DFT-r2SCAN gives the Co-Ru compound CoRu (space group Pmma, #51) an orientation-averaged linear expansion coefficient α(300 K) of 10.3 ×10⁻⁶ K⁻¹, a mean CLTE, 300 K to 1000 K of 11.0 ×10⁻⁶ K⁻¹, a fully quasi-harmonic thermal expansion coefficient at 300 K of 11.0 ×10⁻⁶ K⁻¹, an electronic contribution to the thermal expansion coefficient of 0.1 ×10⁻⁶ K⁻¹, a mean Gruneisen coefficient γ(300 K) of 2.29 and a thermal pressure coefficient at 300 K of 7.4 MPa/K. DFT-r2SCAN predicts that Ti5CuSb2 (space group I4/mcm) has an orientation-averaged linear expansion coefficient α(300 K) of 11.6 ×10⁻⁶ K⁻¹, a mean CLTE, 300 K to 1000 K of 12.3 ×10⁻⁶ K⁻¹, a fully quasi-harmonic thermal expansion coefficient at 300 K of 12.4 ×10⁻⁶ K⁻¹, a mean Gruneisen coefficient γ(300 K) of 1.81, a thermal pressure coefficient at 300 K of 4.1 MPa/K and a ΔV_ZP/V_static of 0.48 % of volume. r2SCAN+rVV10 predicts that graphite (C) (space group P6_3/mmc, #194) has an orientation-averaged linear expansion coefficient α(300 K) of 7.2 ×10⁻⁶ K⁻¹, a fully quasi-harmonic thermal expansion coefficient at 300 K of 8.3 ×10⁻⁶ K⁻¹, a mean Gruneisen coefficient γ(300 K) of 0.49, a thermal pressure coefficient at 300 K of 0.79 MPa/K, a ΔV_ZP/V_static of 0.99 % of volume and a volume V at T = 300 K of 8.84 A^3/atom. Experiment gives C (P63/mmc) a linear thermal expansion coefficient of 7.9 10⁻⁶/K (graphite, 273 to 373 K), a Grüneisen parameter of 0.8 (hexagonal graphite, along c, 273 K) and a volume of 8.82 Å³/atom (diffraction). DFT-r2SCAN predicts that Ca2YW2O8(AsO4) (space group I4_1/a, #88) has an orientation-averaged linear expansion coefficient α(300 K) of 11.0 ×10⁻⁶ K⁻¹, a mean CLTE, 300 K to 1000 K of 12.3 ×10⁻⁶ K⁻¹, a fully quasi-harmonic thermal expansion coefficient at 300 K of 11.8 ×10⁻⁶ K⁻¹, a mean Gruneisen coefficient γ(300 K) of 1.45, a thermal pressure coefficient at 300 K of 3.5 MPa/K and a ΔV_ZP/V_static of 0.73 % of volume. r2SCAN+U gives Th2S3-type Ti2O3 an orientation-averaged linear expansion coefficient α(300 K) of 9.6 ×10⁻⁶ K⁻¹, a mean CLTE, 300 K to 1000 K of 11.6 ×10⁻⁶ K⁻¹, a fully quasi-harmonic thermal expansion coefficient at 300 K of 10.1 ×10⁻⁶ K⁻¹, a mean Gruneisen coefficient γ(300 K) of 1.75, a thermal pressure coefficient at 300 K of 5.8 MPa/K and a ΔV_ZP/V_static of 0.99 % of volume. Experimentally, Ti2O3 (R-3c) has a linear thermal expansion coefficient of -5.8 10⁻⁶/K (along a, 283 to 333 K). Experimentally, Ti2O3 (α-Al2O3 type (trigonal), R-3c) has a Grüneisen parameter of 1.132 (single crystal, 300 K, from Hill average bulk modulus, ultrasonic pulse). DFT-r2SCAN predicts that the strontium vanadium oxide Sr5V3O13 (space group P6_3/m, #176) has an orientation-averaged linear expansion coefficient α(300 K) of 11.4 ×10⁻⁶ K⁻¹, a mean CLTE, 300 K to 1000 K of 12.5 ×10⁻⁶ K⁻¹, a fully quasi-harmonic thermal expansion coefficient at 300 K of 12.2 ×10⁻⁶ K⁻¹, a mean Gruneisen coefficient γ(300 K) of 1.17, a thermal pressure coefficient at 300 K of 2.4 MPa/K and a ΔV_ZP/V_static of 0.69 % of volume. DFT-r2SCAN predicts that SrBi2O6 (space group P-31m) has an orientation-averaged linear expansion coefficient α(300 K) of 7.1 ×10⁻⁶ K⁻¹, a mean CLTE, 300 K to 1000 K of 8.2 ×10⁻⁶ K⁻¹, a fully quasi-harmonic thermal expansion coefficient at 300 K of 7.4 ×10⁻⁶ K⁻¹, a mean Gruneisen coefficient γ(300 K) of 0.74, a thermal pressure coefficient at 300 K of 1.5 MPa/K and a ΔV_ZP/V_static of 0.59 % of volume. DFT-r2SCAN predicts that the gallium aluminum oxide Ga3AlO6 (space group P-1, #2) has an orientation-averaged linear expansion coefficient α(300 K) of 5.0 ×10⁻⁶ K⁻¹, a mean CLTE, 300 K to 1000 K of 6.6 ×10⁻⁶ K⁻¹, a fully quasi-harmonic thermal expansion coefficient at 300 K of 5.0 ×10⁻⁶ K⁻¹, a mean Gruneisen coefficient γ(300 K) of 0.95, a thermal pressure coefficient at 300 K of 2.7 MPa/K and a ΔV_ZP/V_static of 0.76 % of volume. DFT-r2SCAN gives 15R-SiC an orientation-averaged linear expansion coefficient α(300 K) of 2.4 ×10⁻⁶ K⁻¹, a mean CLTE, 300 K to 1000 K of 4.2 ×10⁻⁶ K⁻¹, a fully quasi-harmonic thermal expansion coefficient at 300 K of 2.4 ×10⁻⁶ K⁻¹, a mean Gruneisen coefficient γ(300 K) of 0.75, a thermal pressure coefficient at 300 K of 1.6 MPa/K and a ΔV_ZP/V_static of 0.80 % of volume. Experimentally, SiC (phase not stated) has a Grüneisen parameter of 0.76 (high-temperature value, thermal expansion). Experimentally, SiC (α, P63mc) has a linear thermal expansion coefficient of 4 10⁻⁶/K (ceramic, 298 to 973 K, sintered). DFT-r2SCAN gives Cr2N (space group P-31m) an orientation-averaged linear expansion coefficient α(300 K) of 9.1 ×10⁻⁶ K⁻¹, a mean CLTE, 300 K to 1000 K of 11.1 ×10⁻⁶ K⁻¹, a fully quasi-harmonic thermal expansion coefficient at 300 K of 9.5 ×10⁻⁶ K⁻¹, an electronic contribution to the thermal expansion coefficient of 0.1 ×10⁻⁶ K⁻¹, a mean Gruneisen coefficient γ(300 K) of 1.42 and a thermal pressure coefficient at 300 K of 4.6 MPa/K. Measurements on it find a linear thermal expansion coefficient of 9.36 10⁻⁶/K (hexagonal). DFT-r2SCAN predicts that the La-Rh-In compound LaRhIn (space group P-62m, #189) has an orientation-averaged linear expansion coefficient α(300 K) of 14.2 ×10⁻⁶ K⁻¹, a mean CLTE, 300 K to 1000 K of 14.4 ×10⁻⁶ K⁻¹, a fully quasi-harmonic thermal expansion coefficient at 300 K of 15.8 ×10⁻⁶ K⁻¹, a mean Gruneisen coefficient γ(300 K) of 2.14, a thermal pressure coefficient at 300 K of 3.8 MPa/K and a ΔV_ZP/V_static of 0.30 % of volume. DFT-r2SCAN gives the gallium aluminum nitride GaAl3N4 (space group Cm, #8) an orientation-averaged linear expansion coefficient α(300 K) of 3.3 ×10⁻⁶ K⁻¹, a mean CLTE, 300 K to 1000 K of 5.0 ×10⁻⁶ K⁻¹, a fully quasi-harmonic thermal expansion coefficient at 300 K of 3.3 ×10⁻⁶ K⁻¹, a mean Gruneisen coefficient γ(300 K) of 0.81, a thermal pressure coefficient at 300 K of 2.0 MPa/K and a ΔV_ZP/V_static of 0.78 % of volume.